DFT results

Cs6Ag3AuI2 (No. 107) by SCAN (remark: doubtful: it includes the strain energy of another functional's geometry) → mixing energy relative to Cs3Au2I and Cs3Ag2I in the P4/mmm structure 1.470 meV atom⁻¹
IrIn2 (I4/mcm) by N12 → mean atomic volume 19.6 Å³ per atom
Ga2AlNP2 (No. 119), uniaxial strain ε = -1.5% along [001] by revPBE0 → calculated VBM–CBM gap 2.38 eV
AlN (F-43m) by SCAN → mean atomic volume 10.4 Å³ per atom [experimental value: AlN (P63mc): volume = 10.43 Å³/atom (diffraction)]
NaAlSeS (No. 5) by LDA (remark: doubtful: it relaxed to a cell whose proportions differ from the given one's by over 8%) → electron band mass 0.22 mₑ
SrMgSb (I4/mmm), at 8 GPa by HSEsol → calculated VBM–CBM gap 0.00 eV
BaPbS2 (No. 6) by GGA-PBEsol (remark: doubtful) → low-frequency dielectric constant 33.9
MgCuZn2 (No. 119), lattice fixed to that of MgAgZn2 by GGA-PBEsol → calculated VBM–CBM gap 0.00 eV
InGaS2Te (No. 9) by r²SCAN → mean atomic volume 29.1 Å³ per atom
YAlN2 (No. 156) by GGA-PBEsol (remark: without LO-TO splitting) → top zone-centre optical mode 705 cm⁻¹
Pt3Pd5 (No. 166) by PET-OMAD-S (machine-learned potential) → frequency of the lowest Γ-point optical mode (negative values denote imaginary frequencies) 100.9 cm⁻¹
CoPtNi2 (No. 123) by GGA-PBEsol → mean atomic volume 11.7 Å³ per atom